Simulation summary

ordered Mg0.5Cd0.5SnO3 (R3), substitutional nitrogen on the oxygen site (4-fold site), doped with 16.7% nitrogen
functional: PBEsol
computed largest eigenvalue gap in the neighborhood of the Fermi level: 0.701 eV
computed gap between the highest occupied and lowest unoccupied levels: 0.127 eV

ordered Ge0.25Si0.75O2 (P2/m), neutral silicon-site vacancy (site 1 of 2), supercell of 48 atoms
functional: HSE06
total spin magnetic moment of the cell: 4 Bohr magnetons
largest atomic spin magnetic moment: 0.542 Bohr magnetons

InAs (R-3m), Cd substituting for In, under +0.8% of biaxial strain in the (111) plane, 1 in 16
functional: LAK
remark: doubtful: the k-mesh, or the interpolation on it, may be too coarse
DOS near EF (about ±0.4 eV): 0.480 states/eV per atom

face-centered cubic Pd(111) slab, 4.5 Å thick film
functional: PBE
average nearest-neighbor distance ⟨dNN⟩: 2.787 angstrom
z_max − z_min of the slab's atomic positions: 2.283 angstrom
minimum interatomic distance: 2.787 angstrom

MoGeSi (I4mm)
functional: PBEsol
c33: 432.7 GPa
c44: 181.8 GPa
VRH Poisson's ratio: 0.171
longitudinal wave speed cL in a polycrystal: 7.388 km/s
transverse wave speed cT in a polycrystalline solid: 4.654 km/s
θD from the mean sound velocity: 631.7 K

Ru2FeSn (Fm-3m), neutral Sn-on-Ru antisite, 32-atom cell, from the pure elements
functional: r²SCAN+rVV10
remark: doubtful: it includes the strain energy of another functional's geometry
defect formation enthalpy ΔHf: 2.35 eV

RuRhO4 (P21/c)
functional: optB88-vdW
DOS near EF (about ±0.4 eV): 0.549 states/eV per atom

La2Bi(100) slab (I4/mmm), 4.6 Å thick film
functional: AM05
surface energy σ: 0.94 J m-2

AlOF (Pmmn)
functional: PBE+D3(BJ)
a-axis length: 2.865 angstrom
cell parameter along the b axis: 3.674 angstrom
length of lattice vector c: 5.721 angstrom
calculated density: 3.418 g cm⁻³
average nearest-neighbor distance ⟨dNN⟩: 1.857 angstrom
mean interlayer distance: 5.721 angstrom

Cu4Zn (I4/m)
functional: PBE
DOS near EF (about ±0.2 eV): 0.290 states/eV per atom

NiCuAl (I4mm)
functional: MACE-MPA-0 (machine-learned potential)
ΔEf: -0.36 eV atom⁻¹

fcc La (Fm-3m), (311) surface, 10.8 Å film
functional: PBE
DOS near EF (about ±0.2 eV): 1.698 states/eV per atom

LiAg2Ge, slab cut parallel to the (110) plane, approximately 9 Å thick, with In on the outermost Ag sites
functional: PBE
average nearest-neighbor distance ⟨dNN⟩: 2.850 angstrom
thickness between the outermost atoms: 8.582 angstrom
shortest interatomic distance between a substituted site and the remainder of the film: 2.875 angstrom

ordered Ge0.625Si0.375 (Cm)
functional: GFN1-xTB (tight binding)
computed largest eigenvalue gap in the neighborhood of the Fermi level: 0.315 eV
computed gap between the highest occupied and lowest unoccupied levels: 0.315 eV

WMoS2Te2 (P-6m2), neutral Te-on-W antisite, 24-atom cell, from the pure elements
functional: MACE-MPA-0 (machine-learned potential)
remark: doubtful: it includes the strain energy of another functional's geometry
defect formation enthalpy ΔHf: 3.60 eV

w-BN (P63mc)
functional: SCAN
computed smallest valence-to-conduction band gap at the same k-point: 8.871 eV
observed: BN (hexagonal (h-BN), P63/mmc): smallest direct gap 6.4 eV (film, 300 K, photocurrent spectroscopy)

Hf2Au(001) slab (I4/mmm), 17.3 Å thick film
functional: LDA
E_vac − EF: 4.26 eV

CuPt-type In0.5Al0.5P(11-20) slab, 4.0 Å thick film
functional: PBEsol
VBM depth below vacuum: 5.78 eV

HfNiSi (F-43m), (110) surface, 10.1 Å film
functional: PET-OMat-S (machine-learned potential)
surface energy σ: 2.22 J m-2

NbSSe (P-6m2), Mo substituting for Nb (next to 6 S), 1 in 8
functional: r²SCAN
DOS near EF (about ±0.4 eV): 0.611 states/eV per atom

ordered Sc0.8In0.2N(001) slab (I4/m), 4.5 Å thick film
functional: PBEsol
electron affinity (EA): 2.52 eV

hexagonal-diamond Ge (P63/mmc)
functional: HSE06
computed band gap Eg: 0.40 eV

CoCu2, slab cut parallel to the (001) plane, approximately 11 Å thick, with Ag on the outermost Cu sites
functional: BLYP
E_vac − EF: 4.44 eV

TaWMo2 (Fm-3m), neutral molybdenum-site vacancy, supercell of 32 atoms
functional: PBEsol
mean radial shift ⟨Δr⟩ of the defect's first neighbours (negative if inward): -0.043 angstrom
maximum host-atom displacement: 0.093 angstrom

InGaAsSb (Pmm2)
functional: LDA
remark: doubtful: it includes the strain energy of another functional's geometry
ΔEf: -0.10 eV atom⁻¹

rock salt InN(001) slab, 9.3 Å thick film
functional: r²SCAN
average nearest-neighbor distance ⟨dNN⟩: 2.316 angstrom
z_max − z_min of the slab's atomic positions: 6.977 angstrom
minimum interatomic distance: 2.313 angstrom

Hf3CN2(10-10) slab (P-3m1), 11.0 Å thick film
functional: PBE
remark: doubtful: it includes the strain energy of another functional's geometry
surface energy σ: 2.81 J m-2

rock-salt ScN (Fm-3m), neutral Sc vacancy, 32-atom cell
functional: PBEsol
mean radial shift ⟨Δr⟩ of the defect's first neighbours (negative if inward): 0.124 angstrom
maximum host-atom displacement: 0.124 angstrom

γ-GaSe (R3m), biaxially strained by -1.5% in the (0001) plane
functional: HSE06@PBE
computed largest eigenvalue gap in the neighborhood of the Fermi level: 1.796 eV
computed gap between the highest occupied and lowest unoccupied levels: 1.796 eV
observed: unstrained GaSe (R3m): band gap 2.0 eV

In3Ga3Se5Te (Cm), two-dimensional structure, 1L
functional: PBE0@PBE
computed band gap Eg: 3.05 eV

CoVTe4 (P-6m2), Mo substituting for V, 1 in 4
functional: rev-vdW-DF2
DOS near EF (about ±0.4 eV): 0.685 states/eV per atom
spin polarization near the Fermi level: -9.28 %
total spin magnetic moment of the cell: 1.634 Bohr magnetons
largest atomic spin magnetic moment: 0.553 Bohr magnetons

ordered HfGe0.5Si0.5O4 (I-4)
functional: PW91
computed band gap Eg: 4.32 eV